| Compound | Symmetry | System | Functional | Remark | Result | measured |
|---|---|---|---|---|---|---|
| K2TaBiO6 | Amm2 | - | r2SCAN+D3(BJ)-ATM | - | volume 13.5 Å³/atom | - |
| beta-BiI | C2/m | +4.5% biaxial strain in the (001) plane, other dimensions held | revPBE+D3 | - | calculated band gap 0.54 eV | BiI (C2/m): band gap 0.12 eV (at 316 K, by angle-resolved photoemission, on a single crystal) |
| ZnCdGa4Se8 | C2 | - | PET-OMat-S+D3(BJ) (machine-learned potential) | without LO-TO splitting | top optical phonon 263 cm-1 | - |
| SnSi5Ge6 | Pmm2 | -1.5% axial strain along [100] at fixed cross-section | GGA-PBEsol | - | energy relative to the unstrained cell 2.550 meV/atom; uniaxial stress, positive in tension -2.322 GPa | - |
| TiSiO4 | P-6m2 | - | MACE-MPA-0 (machine-learned potential) | - | energy of formation -3.05 eV/atom | - |
| SbVTe4 | - | atomically thin sheet, ΔL/L_0 = +3% along the in-plane direction orthogonal to a shortest lattice vector, other dimensions clamped | GGA-PBE | - | net moment 0.17 μB/atom | - |
| L21 Ni2MnSn | - | - | RPBE | - | density of states within about 0.2 eV of the Fermi level 0.640 states/eV per atom; mean Fermi velocity 4.616 10⁵ m/s; spin polarisation near the Fermi level -25.99 %; largest spin moment on one atom 3.527 μB | - |
| HfSn2GeO8 | Pmmm | biaxially strained by +0.8% in the (100) plane | GGA-PBEsol | - | volume 11.8 Å³/atom | - |
| Sr2ZrPbO6 | P4/mmm | - | SevenNet-l3i5 (machine-learned potential) | without LO-TO splitting | top optical phonon 692 cm-1 | - |
| In5GaSb6 | Pm | +2.4% uniaxial strain along [010] | r²SCAN | doubtful: the gap is so narrow that the bands may be crossed or inverted | calculated smallest direct gap 0.098 eV | - |
| AgFeOTe | R3m | - | GGA-PBE | not the ground state | net moment 0.95 μB/atom | - |
| cubic BaSnO3 | Pm-3m | - | GGA-PBEsol | - | energy of formation -2.34 eV/atom | - |